Simulation summary

* LiCo2P2 (lithium cobalt phosphide) in I4/mmm, #139, using the MgCo2P2 cell parameters: DFT (PBEsol) (remark: without LO-TO splitting) highest optical phonon frequency at Γ 498 cm-1
* CdB2GeO6 in R-3, #148: DFT (r2SCAN) (remark: without LO-TO splitting) highest optical phonon frequency at Γ 1233 cm-1
* BaFeSeO6 in P312, #149: PBEsol+U (remark: without LO-TO splitting) highest optical phonon frequency at Γ 691 cm-1
* NbGaF6 in P312, +1.6% biaxial strain in the (0001) plane, other dimensions held: DFT (r2SCAN) (remark: doubtful: it relaxed to a cell whose proportions differ from the given one's by over 8%; without LO-TO splitting) highest optical phonon frequency at Γ 660 cm-1
* 3R-niobium disulfide, shear strain of +3% between the [11-20] and [0001] directions: GFN1-xTB (tight binding) (remark: doubtful: it relaxed to a cell whose proportions differ from the given one's by over 8%; without LO-TO splitting) highest optical phonon frequency at Γ 344 cm-1; vs lab value: unstrained NbS2 (3-layer polytype, R3m): highest zone-centre phonon 450 cm⁻¹ (Raman spectroscopy)
* hafnium diselenide (HfSe2) in R-3m, #166, using the TiSe2 cell parameters: rVV10 (remark: without LO-TO splitting) highest optical phonon frequency at Γ 230 cm-1
* Ti4SiSn in C2/m: PET-OMAD-S (machine-learned potential) (remark: without LO-TO splitting) highest optical phonon frequency at Γ 312 cm-1
* SnCd4SeTe4 in R3m: DFT (r2SCAN) (remark: without LO-TO splitting) highest optical phonon frequency at Γ 170 cm-1
* strontium hexafluorozirconate (SrZrF6) in Fm-3m, #225: SG4 (remark: without LO-TO splitting) highest optical phonon frequency at Γ 609 cm-1
* intermetallic Hf2Cr3Mn in R-3m, #166: DFT (r2SCAN) (remark: without LO-TO splitting) highest optical phonon frequency at Γ 353 cm-1
* AlGe2Sb in I-42d, #122, using the GaGe2Sb cell parameters: DFT (PBEsol) (remark: without LO-TO splitting) highest optical phonon frequency at Γ 369 cm-1
* osbornite (titanium nitride): GFN1-xTB (tight binding) (remark: without LO-TO splitting) highest optical phonon frequency at Γ 286 cm-1
* ScRhCuSi (scandium rhodium copper silicide) in F-43m, #216: PET-OMAD-S (machine-learned potential) (remark: without LO-TO splitting) highest optical phonon frequency at Γ 290 cm-1
* intermetallic Rb2InBi in Cmcm, #63, using the Rb2AuBi cell parameters: DFT (PBEsol) (remark: without LO-TO splitting) highest optical phonon frequency at Γ 136 cm-1
* intermetallic ZnAu2Al in P4/mmm, #123: hybrid DFT (HSE06) (remark: without LO-TO splitting) highest optical phonon frequency at Γ 215 cm-1
* intermetallic V8Rh in I4/mmm, #139, +2.4% axial strain in the [001] direction: PET-OMat-S (machine-learned potential) (remark: without LO-TO splitting) highest optical phonon frequency at Γ 311 cm-1
* Mg2SeTe in R3m: DFT (PBEsol) (remark: without LO-TO splitting) highest optical phonon frequency at Γ 297 cm-1
* NaGaSe2 (sodium gallium selenide) in I-42d, #122: DFT (PBEsol) (remark: without LO-TO splitting) highest optical phonon frequency at Γ 254 cm-1
* Cr3Si-type Ta3Pt: EAM (force field) (remark: without LO-TO splitting) highest optical phonon frequency at Γ 213 cm-1
* intermetallic IrAg7 in Fm-3m, #225, (001) biaxial strain, ε_∥ = +3%, ε_⊥ = 0: hybrid DFT (HSE06) (remark: without LO-TO splitting) highest optical phonon frequency at Γ 154 cm-1
* BaBi2Al2O7 in R32, +0.75% biaxial strain in the (0001) plane: MACE-MPA-0 (machine-learned potential) (remark: without LO-TO splitting) highest optical phonon frequency at Γ 876 cm-1
* anti-CdI2-type dititanium oxide, shear strain of +1.5% between the [11-20] and [1-100] directions: PET-OMat-S (machine-learned potential) (remark: without LO-TO splitting) highest optical phonon frequency at Γ 499 cm-1
* NbTe2Br2 in P-1: r2SCAN+D3(BJ) (remark: without LO-TO splitting) highest optical phonon frequency at Γ 267 cm-1
* GaB2P3 in P3m1, #156, (0001) in-plane biaxial strain of -1.6%: DFT (r2SCAN) (remark: without LO-TO splitting) highest optical phonon frequency at Γ 768 cm-1
* Ca2La4Sn2ON in I4/mmm, #139: DFT (PBEsol) (remark: without LO-TO splitting) highest optical phonon frequency at Γ 355 cm-1
* NaAg2ScCl6 (sodium silver scandium chloride) in R-3, #148: DFT (PBEsol) (remark: without LO-TO splitting) highest optical phonon frequency at Γ 281 cm-1
* Pb4SnS4Se in R-3m, +2% biaxial strain in the (0001) plane: PET-MAD-S 1.6 (machine-learned potential) (remark: without LO-TO splitting) highest optical phonon frequency at Γ 244 cm-1
* MgAgNiAl in F-43m: EAM (force field) (remark: without LO-TO splitting) highest optical phonon frequency at Γ 294 cm-1
* intermetallic CaCu2In in P4/mmm, #123: DFT (r2SCAN) (remark: without LO-TO splitting) highest optical phonon frequency at Γ 228 cm-1
* Sn2CP4 in Aea2, #41: DFT (PBEsol) (remark: without LO-TO splitting) highest optical phonon frequency at Γ 1267 cm-1
* stannane (SnH4) in C2/c, #15, pressure: 3 GPa: DFT (LDA) (remark: doubtful: it relaxed to a cell whose proportions differ from the given one's by over 8%; without LO-TO splitting) highest optical phonon frequency at Γ 1904 cm-1
* MgNi2P2 (magnesium nickel phosphide) in I4/mmm, #139: optPBE-vdW (remark: without LO-TO splitting) highest optical phonon frequency at Γ 463 cm-1